First-principles data

In experiments on unstrained GaN (P63mc), the volume is 11.52 Å³/atom (diffraction). zinc-blende GaN in F-43m (+1% uniaxial strain along [111]) was studied in revPBE, where its mean atomic volume equals 12 Å^3/atom.

Within GFN1-xTB (tight binding), GaAl2P3 in C222 (-2% biaxial strain in the (010) plane) is found to have a mean atomic volume of 21 Å^3/atom.

Sr2HfTiO6 in Amm2 was studied in MACE-MPA-0+D3(BJ) (machine-learned potential), where its mean atomic volume equals 13 Å^3/atom.

PbBiSbTe4 in I-4m2 was studied in MACE-MPA-0 (machine-learned potential), where its mean atomic volume equals 36 Å^3/atom.

Within r2SCAN meta-GGA, PbSi3C2Ge2 in Cmm2 (-2% uniaxial strain along [001]) is found to have a mean atomic volume of 17 Å^3/atom.

Within GGA-PBE, NiAuSn8 in C222 (+3% uniaxial strain along [001]) is found to have a mean atomic volume of 25 Å^3/atom.

MgZnSiO4 in C2/m was studied in rigid-ion Morse (force field), where its mean atomic volume equals 11 Å^3/atom.

Measurements on CuSe (P63/mmc) find a volume of 19.31 Å³/atom (diffraction). Within GGA-PBEsol, klockmannite cupric selenide in P63/mmc is found to have a mean atomic volume of 20 Å^3/atom.

TaCrMo2N4 in P-6m2 was studied in GGA-PBEsol, where its mean atomic volume equals 10 Å^3/atom.

TiSnS2Se2 in P3m1 (-3% biaxial strain in the (0001) plane) was studied in PBE+D3(BJ), where its mean atomic volume equals 21 Å^3/atom.

When AlSb (F-43m) is measured, the volume is 28.86 Å³/atom (diffraction). Within GGA-PBEsol, AlSb (aluminium antimonide) in Cmcm is found to have a mean atomic volume of 23 Å^3/atom.

Hg2BiCl in R3m (at 1.5 GPa) was studied in PBE+D4, where its mean atomic volume equals 30 Å^3/atom.

Experimentally, RuZr (Pm-3m) has a volume of 17.21 Å³/atom (diffraction). Within SevenNet-l3i5 (machine-learned potential), B2 RuZr in Pm-3m is found to have a mean atomic volume of 18 Å^3/atom.

Ga2AsP in Cm (+1% uniaxial strain along [001]) was studied in GFN1-xTB (tight binding), where its mean atomic volume equals 23 Å^3/atom.

Within GFN1-xTB (tight binding), SnSi4Ge5 in I-4 (+1% uniaxial strain along [100]) is found to have a mean atomic volume of 24 Å^3/atom.

Experiment gives CuMnO2 (C2/m) a volume of 11.38 Å³/atom (diffraction). Within MACE-MPA-0 (machine-learned potential), CuMnO2 in P-1 is found to have a mean atomic volume of 12 Å^3/atom.

TaW3 in Pm-3n was studied in DFT-LDA, where its mean atomic volume equals 16 Å^3/atom.

InGaAsSb in R3m (+3% biaxial strain in the (10-10) plane) was studied in optB88-vdW, where its mean atomic volume equals 32 Å^3/atom.

Experimentally, MgF2 (P42/mnm) has a volume of 10.88 Å³/atom (diffraction). Within PET-MAD-S 1.6 (machine-learned potential), sellaite (magnesium difluoride) (started as rutile) is found to have a mean atomic volume of 11 Å^3/atom.

Within r2SCAN meta-GGA, cubic aluminum monophosphide (-2% biaxial strain in the (001) plane) is found to have a mean atomic volume of 20 Å^3/atom.

Measurements on unstrained SiO2 (P63/mmc) find a volume of 15.23 Å³/atom (diffraction). beta-tridymite SiO2 in P63/mmc (+2% biaxial strain in the (0001) plane) was studied in Vashishta (force field), where its mean atomic volume equals 18 Å^3/atom.

Within BLYP+U, Sr2TiSnO6 in P4/mmm is found to have a mean atomic volume of 14 Å^3/atom.

AgGa2 in I4/mmm was studied in GGA-PBEsol, where its mean atomic volume equals 17 Å^3/atom.

Within GGA-PBE, ZrTiO4 (zirconium titanate) in Pc is found to have a mean atomic volume of 11 Å^3/atom.

Within PET-OMat-S (machine-learned potential), Mn3Co3Pt2 in P4mm (+2.4% uniaxial strain along [110]) (remark: not the ground state) is found to have a mean atomic volume of 13 Å^3/atom.

Within r2SCAN meta-GGA, Sc2CuGa8 in P4/mmm is found to have a mean atomic volume of 17 Å^3/atom.

Measurements on Yb3SnO (Pm-3m) find a volume of 22.63 Å³/atom (diffraction). Within GGA-PBEsol, Yb3SnO in Pm-3m (remark: doubtful) is found to have a mean atomic volume of 20 Å^3/atom.

Within optB88-vdW, CuBiH4 in Cmmm (at 8 GPa) is found to have a mean atomic volume of 10 Å^3/atom.

Hf2ZrTiSe8 in P-3m1 (+1.2% biaxial strain in the (0001) plane) was studied in optB88-vdW, where its mean atomic volume equals 26 Å^3/atom.

Within GGA-PBEsol, K2PbCuCl6 in Fm-3m (at 1 GPa) is found to have a mean atomic volume of 26 Å^3/atom.

Ir2Pd in I4/mmm (+1.6% biaxial strain in the (001) plane) was studied in SCAN, where its mean atomic volume equals 14 Å^3/atom.

Within PET-OMAD-S (machine-learned potential), SnCdSe2 in R3m is found to have a mean atomic volume of 28 Å^3/atom.